First-principles data

Within PET-OMat-S (machine-learned potential), gallium nitride (biaxially strained by +2% in the (0001) plane) is found to have a volume of 12 Å³ per atom. Experimentally, unstrained GaN (P63mc) has a volume of 11.52 Å³/atom (diffraction).
Ca3ZnMnO6 in R-3c was studied in PBE+U, where its volume equals 12 Å³ per atom.
Within DFT (PBEsol), ZrAgZnC2 in I-4m2 (-1.6% biaxial strain in the (001) plane) is found to have a volume of 18 Å³ per atom.
Li2Fe2PAs in P4mm was studied in SevenNet-0 (machine-learned potential), where its volume equals 14 Å³ per atom.
Within PBE+D3(BJ), β′-AgZn is found to have a volume of 15 Å³ per atom. Experimentally, it has a volume of 15.72 Å³/atom (diffraction).
MoVSTe3 in P3m1 was studied in PBE+D3(BJ), where its volume equals 22 Å³ per atom.
Within DFT (PBEsol), Ba2Ni5Ge4 in C2/m (biaxially strained by -0.8% in the (010) plane) is found to have a volume of 18 Å³ per atom.
Within SevenNet-0 (machine-learned potential), ordered Ru2Si0.25Ge0.75 in P-6m2 is found to have a volume of 14 Å³ per atom.
defect chalcopyrite CdAl2Te4 in I-4 (+1% uniaxial strain along [100]) was studied in DFT (PBE), where its volume equals 34 Å³ per atom.
NiFe in R-3m (under uniaxial strain of -1% in the [11-20] direction) was studied in MEAM (force field), where its volume equals 11 Å³ per atom. In experiments on unstrained NiFe (P4/mmm), the volume is 11.49 Å³/atom (diffraction).
TiRuPd2Si8 in P2/m (at 4 GPa) was studied in DFT (PBEsol), where its volume equals 15 Å³ per atom.
Within PET-OMAD-S (machine-learned potential), Ta2ZrMoC2 in P3m1 is found to have a volume of 14 Å³ per atom.